Calculated properties

Calculations on La2RuAlO6 [#148] with GGA-PBE yield a magnetic moment of 0.10 μB per atom.
With WC, we obtain for IrAg [#65] a density of states within about 0.2 eV of the Fermi energy of 1.117 states/eV per atom and a mean magnitude of the group velocity on the Fermi surface of 3.705 10⁵ m/s.
Calculations on Ba2TiSnO6 [#225] (+2.4% equibiaxial strain in (001), other strain components zero) with rigid-ion Morse (force field) yield an elastic strain energy of 15.80 meV atom⁻¹ and an avg. in-plane stress (+ = tension) of 7.357 GPa.
With DFT-LDA, we obtain for ceria (CeO2) [#141] a volume per atom of 17.3 Å^3/atom. When CeO2 (Fm-3m) is measured, the volume is 13.20 Å³/atom (diffraction).
Calculations on AlB4N5 [#8] with rev-vdW-DF2 yield an electron effective mass m* of 0.88 m₀.
With GGA-PBEsol, we obtain for Co2InSb [#12] (-1.5% biaxial strain parallel to (100)) a d_max from Sb to its first coordination shell of 2.638 Å and an ε⊥ (normal to the (100) plane) of 1.349 %.
Calculations on B2 LaZn with MS2 yield a volume per atom of 25.4 Å^3/atom. Experimentally, it has a volume of 26.37 Å³/atom (diffraction).
Calculations on LuTaO4 [P-4m2] (at 10 GPa) with PET-OMAD-S+D3(BJ) (machine-learned potential) yield a volume per atom of 10.2 Å^3/atom. Experiment gives LuTaO4 (P2/c) at ambient pressure a volume of 11.92 Å³/atom (diffraction).
Calculations on Hf2ZrS5Se [P3m1] (+1.5% biaxial strain in the (0001) plane, other dimensions held) with r2SCAN+D3(BJ) yield an electron effective mass m* of 0.80 m₀.
With GGA-PBEsol, we obtain for zinc-blende GaAs [F-43m] a Hill shear modulus of 41.69 GPa, an E_Hill of 104.5 GPa, an elastic constant C11 of 109.3 GPa, an elastic constant C12 of 51.32 GPa and an elastic constant C44 of 53.18 GPa. As measured, GaAs (F-43m) has a shear modulus of 48.7 GPa, a Young's modulus of 123 GPa, a C11 of 122.1 GPa (zincblende), a C12 of 53.8 GPa (zinc blende, 300 K) and a C44 of 59.4 GPa (at room temperature, on a single crystal).
With HSE06@PBE, we obtain for Mg2Zn3CdO6 [#8] (uniaxial strain ε = +3% along [010]) a calculated Eg^dir of 2.900 eV.
Calculations on KPt2S3 [#166] with r²SCAN yield a volume per atom of 23.2 Å^3/atom. In the lab, it shows a volume of 22.63 Å³/atom (diffraction).
With SCAN, we obtain for rock-salt titanium nitride [#225] a density of states within about 0.2 eV of the Fermi energy of 0.395 states/eV per atom and a mean magnitude of the group velocity on the Fermi surface of 7.516 10⁵ m/s.
Calculations on Hf2GeO3 [P-6m2] with GGA-PBEsol yield a theoretical density of 10.10 g cm⁻³, an average nearest-neighbor distance of 2.263 Å, an a-axis length of 3.033 Å, a cell parameter along the c axis of 9.854 Å and an average distance from the Hf site to its 6 nearest neighbors of 2.207 Å.
With MACE-MPA-0+D3(BJ) (machine-learned potential), we obtain for MgCdZn2O4 [Amm2] (+2.4% biaxial strain in the (001) plane) a volume per atom of 14.0 Å^3/atom.
With GGA-PBE, we obtain for CrNbS2O10 [P4] (+3% uniaxial strain along [100]) a largest local magnetic moment (spin contribution) of 2.410 Bohr magnetons.
Calculations on SrMgFeH6 [F-43m] with GGA-PBE yield a formation energy of -0.33 eV per atom.
With MACE-MPA-0 (machine-learned potential), we obtain for MnFeAl2Sn2 [#115] (-2.4% biaxial strain parallel to (001)) a volume per atom of 16.9 Å^3/atom.
Calculations on SrMn2BiO6 [I4mm] (-3.6% uniaxial strain along [100]) with r2SCAN+rVV10 yield a magnetic moment of 0.70 μB per atom.
Calculations on Cd3S3O10 [#4] with MACE-MPA-0+D3(BJ) (machine-learned potential) yield an incompressibility of 52 GPa.
Calculations on murashkoite (iron monophosphide) with rev-vdW-DF2 (remark: not the ground state) yield a magnetic moment of 0.18 μB per atom.
With GFN1-xTB (tight binding), we obtain for 3C-silicon carbide (uniaxial strain ε = +0.75% along [110]) (remark: doubtful: the result may have an error that comes from the set-up or the analysis) an electron effective mass m* of 0.43 m₀. Experiment gives unstrained SiC (zincblende, F-43m) an electron mass of 0.31 m_e.
Calculations on ordered In0.5Ga0.5Se0.5Te0.5 [#160] (-3% biaxial strain parallel to (0001)) with PBE+D3(BJ) yield a volume per atom of 28.5 Å^3/atom.
With PET-OMat-S (machine-learned potential), we obtain for ordered Sn0.5Ge0.4Si0.1 [#8] (uniaxial strain ε = +1% along [010]) a volume per atom of 29.5 Å^3/atom.